Computed values

Crystal & Space group & Case & Functional & Remark & Theoretical minimum direct band gap [eV] & experimental value \\
\hline
AsP & R3m, No. 160 & (112̄0) surface, 12.7 Å thin film & DFT (LDA) & doubtful: the gap is so narrow that the bands may be crossed or inverted & 0.322 & bulk P0.5As0.5 (alloy, Cmce): band gap 0.26 eV (absorption edge from polarised infrared reflection) \\